DFT (PBEsol) run on Mo₂Ti₂CN₃ [R3m] finished: volume = 9.7 Å³ per atom
GW (G0W0 from PBE) run on InGa2AlO6 [R3] finished: theoretical electronic band gap = 4.01 eV
HSE06@PBE run on In3GaSe4, sheet (remark: doubtful) finished: IP = 6.39 eV
HSE06 hybrid DFT run on corundum-type gallium oxide finished: theoretical electronic band gap = 4.10 eV; vs experimental value: band gap = 5.1 eV (α, corundum)
DFT (PBE) run on Mg₂PBr [P-6m2], +3% shear, axes [1-100] and [11-20] finished: CBM effective mass = 0.30 m_0
EAM (force field) run on PtAu [P-6m2] (remark: without LO-TO splitting) finished: highest optical phonon frequency at Γ = 138 cm-1
DFT-LDA run on In₂NiAg₂Cu₇ [Pmm2], same cell size and shape as Pt₂NiAg₂Cu₇ finished: mean nearest-neighbor separation = 2.543 angstrom, In-site bond length averaged over the 12 nearest neighbours = 2.610 angstrom
DFT (PBEsol) run on arsenic triiodide, ultrathin sheet finished: theoretical direct band gap = 2.297 eV
DFT (PBEsol) run on magnesium iodide, ultrathin sheet, uniaxial strain εyy = -1.6%, y in-plane and ⊥ shortest lattice vector finished: lowest ω_opt(Γ) (< 0 if imaginary) = 62.42 cm-1
r2SCAN meta-GGA run on BaSc2ZrO6 [P4/mmm] finished: crystal density = 5.303 g/cm^3, mean nearest-neighbor separation = 2.146 angstrom, lattice parameter along the a axis = 3.987 angstrom, c-axis length = 8.165 angstrom, Sc-site bond length averaged over the 6 nearest neighbours = 2.030 angstrom
r2SCAN meta-GGA run on LaPd₂Sb₂ [P4/nmm] finished: volume = 23.0 Å³ per atom
PET-OMat-S (machine-learned potential) run on cadmium carbonate [Pnma] finished: volume = 11.4 Å³ per atom; vs experimental value: CdCO3 (R-3c): volume = 11.39 Å³/atom (diffraction)